Computed values

When WMoTe₄ (space group Cm) is calculated with GLLB-SC, the calculated band gap E_g is 1.1 eV. In experiments on WS2 (monolayer 1H, P63/mmc), the optical gap is 2.1 eV (monolayer, 78 K, photoluminescence). We ran HSE06@PBE on a sheet of 2H-WS2 (space group P63/mmc) (2 layers) and found that its calculated band gap E_g is 2.0 eV. We ran PBE on the (100) surface of Au5Ag (space group C2/m) (7.2 Å film) and found that its calculated band gap E_g is 0.0 eV. When Bi2Te2S (R-3m) is measured, the band gap is 0.22 eV (polycrystal, from the Seebeck coefficient against temperature). We ran r²SCAN+rVV10 on Bi₂Te₂S (space group R3̄m) and found that its calculated band gap E_g is 0.3 eV. Measurements on InGaO3 (β-Ga2O3 type, C2/m) find a band gap of 3.3 eV (approximate). We ran PW91 on InGaO3 (space group R3c) and found that its calculated band gap E_g is 1.8 eV. We ran PBE on the (110) facet of RbKBrI (space group P4/mmm) (14.1 Å thick layer) and found that its calculated band gap E_g is 4.0 eV. When Zr3Sn3N8 (space group R-3m) is calculated with LDA, the calculated band gap E_g is 0.0 eV. We ran PBEsol on Mn₄Fe₈Co₃Ni (space group I4mm) and found that its calculated band gap E_g is 0.0 eV. When a two-dimensional (2D) nanosheet of In₃AlGa₂S₃Se₃ (space group Cm) (2-layer) is calculated with PBE0@PBE, the calculated band gap E_g is 2.7 eV. Experiment gives WMoS4 (alloy, P63/mmc) a band gap of 1.4 eV (photoluminescence at ambient conditions). We ran HSE06@PBE on WMoS₄ (space group Cm) and found that its calculated band gap E_g is 1.4 eV. When a (001) slab of Ti₃GaAl₂ (approximately 14 Å in thickness, {101}-oriented in the parent tetragonal frame, tin in place of the outermost aluminum) is calculated with PBEsol, the calculated band gap E_g is 0.0 eV. In the lab, GeTe (R3m) shows an optical gap of 0.5 eV. When alpha-germanium monotelluride (space group R3m) is calculated with HSE06@PBE, the calculated band gap E_g is 0.8 eV. In experiments on bulk SiO2 (P42/mnm), the optical gap is 8.75 eV (single crystal, 290 K, optical absorption threshold). When the (110) facet of stishovite (silicon dioxide) (12.0 Å thick layer) is calculated with HSE06@PBE, the calculated band gap E_g is 5.9 eV. As measured, AlAs (F-43m) has a band gap of 2.16 eV (298 K). When B3 aluminum arsenide is calculated with r2SCAN, the calculated band gap E_g is 1.8 eV. We ran HSE06@PBE on the (112̄0) facet of Cd₂SSe (space group R3m) (4.3 Å thick layer) and found that its calculated band gap E_g is 2.8 eV. We ran HSE06 on the (11-20) surface of CdHgSTe (space group R3m) (6.6 Å film) and found that its calculated band gap E_g is 1.8 eV. Measurements on bulk Sb2Te3 (rhombohedral, R-3m) find a band gap of 0.3 eV. We ran HSE06@PBE on a two-dimensional (2D) nanosheet of antimony tritelluride (space group Pnma) (2-layer) (remark: doubtful) and found that its calculated band gap E_g is 0.8 eV. When the (0001) surface of beta-Ge3N4 (space group P63/m) (4.6 Å film) is calculated with HSE06@PBE, the calculated band gap E_g is 1.6 eV. Experimentally, SiC (F-43m) has a band gap of 2.23 eV (3C, 298 K, indirect). When 3C-SiC (space group F-43m) is calculated with HSE06@PBE, the calculated band gap E_g is 2.3 eV. We ran GLLB-SC on HfSn₂S₅Se (space group Cm) and found that its calculated band gap E_g is 1.5 eV. We ran LDA on the (112̄0) facet of Zn₃SSe₂ (space group P3m1) (6.0 Å thick layer) and found that its calculated band gap E_g is 2.2 eV. When a two-dimensional (2D) nanosheet of HfTiSe₄ (space group C2/m) (3-layer) is calculated with rVV10, the calculated band gap E_g is 0.0 eV. We ran PBE+D3(BJ) on the (010) facet of PbSn₃O₈ (space group Cmmm) (10.3 Å thick layer) and found that its calculated band gap E_g is 0.3 eV. When FePt₂Ni (space group C2/m) is calculated with WC, the calculated band gap E_g is 0.0 eV.